Computed values

Q: What does r2SCAN give for strontium-doped HfO2 in the polar Pca2_1 phase, Sr on 3.12% of cation sites with compensating V_O on 1.56% of O sites ((111) film at +1% biaxial strain, one quasi-random Hf31SrO63 cell) (remark: not checked against measurements)?
A: The lattice constant a is 5.283 Å, the lattice constant b is 5.056 Å and the lattice constant c is 5.099 Å.

Task: estimate the PBEsol result for orthorhombic Pca2_1 Hf0.5Zr0.5O2 with Al and Ce on 6.25% and 3.12% of the cation sites and compensating V_O on 1.56% of the O sites (stress-free, one quasi-random Zr15Hf14Al2CeO63 cell) (remark: not checked against measurements).
Answer: lattice constant a 5.240 Å, lattice constant b 5.029 Å and lattice constant c 5.044 Å

Task: estimate the LDA result for wurtzite GaN alloyed with Zn and Si at 25% and 25% of the cation sites, respectively (stress-free, one quasi-random Ga24Zn12Si12N48 cell) (remark: not checked against measurements).
Answer: lattice constant a 3.108 Å and lattice constant c 5.067 Å

Q: What does r2SCAN give for LiAu3 [Pm-3m]?
A: The lattice constant a is 4.024 Å.
When it is measured, a = 3.973 Å (diffraction).